Calculated properties

formula; space group; case; functional; remark; atomic volume [Å3/atom]; experiment
Ti3VCo4; P4/mmm; -; SevenNet-l3i5 (machine-learned potential); doubtful: it relaxed to a cell whose proportions differ from the given one's by over 8%; 12.9; -
NaCaClBr2; Cmcm; -; PET-MAD-S 1.6 (machine-learned potential); -; 27.9; -
Zr3Pt2Se10; C2/m; -; rev-vdW-DF2; -; 24.1; -
AuCu; Pm-3m; (001)-plane biaxial strain: +2.4%; DFT (PBEsol); -; 14.2; unstrained AuCu (P4/mmm): volume = 14.39 Å³/atom (diffraction)